scheelite GdVO4, (001) facet, thickness t = 5.6 Å by HSE12s → E_vac − E_VBM 8.6 eV
intermetallic Ag2Zn7 in P-31m by BEEF-vdW → N(E) within ~0.4 eV of E_F 0.292 states/eV per atom
intermetallic CaAu3Al7 in R-3c, neutral Va_{Al} defect (9-fold site), pure-element reservoirs, 44-atom supercell by HSE06 (remark: doubtful: it includes the strain energy of another functional's geometry) → formation energy E_f 2.3 eV
Sn2Si2Ge3 in P1, neutral Si vacancy (site 3 of 4), 42-atom cell, from the pure elements by MACE-MPA-0 (machine-learned potential) → formation energy E_f 1.9 eV
Sn2Ge3SeTe4 in R3m, (11-20) surface, 6.4 Å film by MACE-MPA-0 (machine-learned potential) → E_surf 0.3 J/m^2
hafnium nickel germanide (HfNi3Ge2) in P6_3/mmc by GAM (remark: doubtful: it includes the strain energy of another functional's geometry) → ΔH_f -0.6 eV atom⁻¹
intermetallic CaLaPdCu in F-43m, Ba_{La} defect, 1/8 substitution by PBEsol → N(E) within ~0.4 eV of E_F 0.624 states/eV per atom
CsRbSrSe2O8 in R3m by mBEEF (remark: doubtful: it includes the strain energy of another functional's geometry) → ΔH_f -1.8 eV atom⁻¹
zirconium aluminum arsenide (Zr6AlAs2), (10-10)-oriented slab, roughly 13 angstroms thick, using the ordered phase's crystallographic axes by HSE06 → vacuum work function 3.4 eV
C14 MgIr2, neutral Va_{Ir} defect (6-fold site), 36-atom supercell by r2SCAN → average outward relaxation of the first-neighbor shell around the defect -0.011 Å, maximum host-atom displacement Δr_max 0.030 Å
cesium copper zirconium selenide (CsCuZrSe3) in Cmcm, Br_{Se} defect (6-fold site), 1/18 substitution by r²SCAN+rVV10 → total spin magnetic moment of the cell 1 μ_B, maximum site-projected spin moment 0.344 μ_B
alpha-UO3 in P-3m1, (10-10) facet, thickness t = 9.8 Å by PBEsol → computed lowest direct band-gap energy E_dir 1.726 eV; vs experiment: bulk UO3 (P21): band gap 2.17 eV (experimental value quoted from Idriss)
WMoS3Te in Pm by TASK (remark: doubtful) → CBM effective mass 0.66 mₑ
intermetallic CaCu2Al in R-3m by PBEsol → average volume per atom 19 Å³/atom
Ti2RhNiSb2 in R3m, neutral Ti vacancy (10-fold site), 24-atom cell, from the pure elements by PBEsol → formation energy E_f -0.1 eV
PdSe in P42/mmc by PBEsol+DMFT → largest long-lived d-shell local moment in the paramagnetic state 0.000 μ_B, maximum instantaneous local moment of a d shell 0.814 μ_B, quasiparticle mass enhancement 1.039
intermetallic Ta2Ni3Rh in Amm2 by RPA@r²SCAN (remark: doubtful: it includes the strain energy of another functional's geometry) → ΔH_f -0.3 eV atom⁻¹
MgCd2ZnTeS3 in Cm by LDA → CBM effective mass 0.15 mₑ
intermetallic Hf2Zr3TiIn2 in Fmmm by vdW-DF-cx (remark: doubtful: it includes the strain energy of another functional's geometry) → ΔH_f -0.2 eV atom⁻¹
intermetallic Fe2Pt3Al in Cmmm, (010) facet, thickness t = 5.8 Å by HISS → net spin moment 1.2 Bohr magnetons per atom
ScZr2Zn5 in I4/mmm by HSE06 → N(E) within ~0.2 eV of E_F 0.390 states/eV per atom
Ga3Al2As3Sb2 in Imm2, neutral As interstitial, 30-atom cell by HSE06 → computed occupied-unoccupied gap 0.031 eV, maximum site-projected spin moment 0.187 μ_B
barium ruthenium nitride (Ba3RuN3) in P6_3/m by HSE06 (remark: doubtful: it includes the strain energy of another functional's geometry) → ΔH_f -0.4 eV atom⁻¹
lithium hafnium chloride (Li2HfCl6) in R-3, isolated sheet, 1L by vdW-DF2 → E_vac − E_VBM 8.5 eV
Th2S2SeH2, sheet by PBEsol → E_vac − E_VBM 7.1 eV
chromium nitride (Cr4N) in Fdd2, (010) facet, thickness t = 9.2 Å by HISS → N(E) within ~0.2 eV of E_F 0.368 states/eV per atom
K2CdGeSe4 in I-42m, (001) facet, thickness t = 6.8 Å by HSE06 → computed E_gap 1.1 eV
intermetallic Hf3Ir2RhAl3 in P-62m, (10-10) facet, thickness t = 18.6 Å by r2SCAN → mean nearest-neighbour distance 2.621 Å, slab thickness d between the centres of the outermost atoms 16.96 Å, smallest interatomic separation 2.514 Å
intermetallic Ca3Ni2Ga4 in C2/m, (010) facet, thickness t = 8.6 Å by r2SCAN → E_surf 1.1 J/m^2
HfTeHI in R3m, isolated sheet, 2-layer-thick film by TASK (remark: doubtful) → electron affinity χ 1.8 eV
yttrium gallium telluride (Y6GaTe5) in C2/m, neutral Va_{Y} defect (site 2 of 2), pure-element reservoirs, 36-atom supercell by PBEsol → formation energy E_f 1.9 eV
calcium magnesium sulfide (Ca2MgS3) in P-3m1 by PET-OMat-S (machine-learned potential) → average volume per atom 21 Å³/atom